Calculations on Ag₄Sn in C2/m (biaxially strained by +3.6% in the (100) plane, cell otherwise fixed) with r²SCAN yield a DOS within ~0.2 eV of E_F of 0.268 states/eV per atom, a total energy per atom referenced to zero strain of 25.37 meV per atom and a mean in-plane normal stress in the tension-positive convention of 5.563 GPa. With GGA-PBEsol, we obtain for CsNa2TaSe4 in I-42m a c33 of 24.39 GPa, a c44 of 4.55 GPa, a Hill-averaged Poisson ratio of 0.354, an isotropic aggregate V_P of 2.510 km/s, a v_t (polycrystal) of 1.192 km/s and a Debye temperature Θ_D from the average sound velocity of 125.3 K. With GGA-PBEsol, we obtain for BaPdBi₂ in Cmcm a heat of formation of -0.69 eV/atom. Experiment gives CrN (Fm-3m) a volume of 8.92 Å³/atom (diffraction). With r²SCAN, we obtain for chromium nitride in P6₃/mmc a cell volume per atom of 8.0 A^3/atom. With TASK, we obtain for WMoAs2Br2 in P3m1 (+2% biaxial strain in the (0001) plane, other dimensions held) a harmonic mean of the directional hole effective masses of 5.637 m₀. With GGA-PBEsol, we obtain for Sc₃IrCuNiAl₃ in P6̄2m (in the Y₃IrCuNiAl₃ lattice) a DOS within ~0.4 eV of E_F of 0.836 states/eV per atom. Calculations on 2H-copper aluminum oxide (biaxially strained by +1.5% in the (101̄0) plane, cell otherwise fixed) with SCAN+rVV10 yield an electron effective mass of 0.67 m₀. With OFR2, we obtain for Co₂NiAg₃ in P3m1 a DOS within ~0.2 eV of E_F of 0.873 states/eV per atom, a spin polarisation in the vicinity of the Fermi level of -64.89 % and a maximum local spin moment of 1.858 Bohr magnetons. Calculations on PbBiAsO₅ in P1̄ with r2SCAN+rVV10 yield a harmonic mean of the directional hole effective masses of 1.374 m₀. With PET-OMat-S (machine-learned potential), we obtain for Hf₂Ti₆SiGe₃ in C2 (remark: without LO-TO splitting) a highest optical phonon frequency at Γ of 364 cm-1. Calculations on In3Te4 in C2/m with PET-OMat-S (machine-learned potential) yield a cell volume per atom of 33.4 A^3/atom. With GGA-PBEsol, we obtain for Mg4Bi2N in I4/mmm a DOS within ~0.2 eV of E_F of 0.365 states/eV per atom, an isotropic shear modulus μ (Hill approximation) of 17.30 GPa, a VRH-averaged elastic modulus E of 47.33 GPa, a c11 of 85.62 GPa, a c12 of 56.63 GPa and a c13 of 38.31 GPa. With PBEsol+DMFT, we obtain for Sr₃NiO₄ in R3̄c a calculated E_gap of 3.06 eV. With BEEF-vdW, we obtain for Ag₄B₄TeSSe₆ in P1 a heat of formation of -0.04 eV/atom. With r²SCAN, we obtain for MgSnBi2 in P4/mmm a unit-cell edge length a of 4.071 angstrom, a cell parameter along the c axis of 6.813 angstrom, a ρ of 8.250 g/cm3 and a mean nearest-neighbour (NN) spacing of 3.261 angstrom. Calculations on AgCS₃ in R3̄c with MACE-MPA-0 (machine-learned potential) (remark: doubtful: it relaxed to a cell whose proportions differ from the given one's by over 8%) yield a cell volume per atom of 19.3 A^3/atom.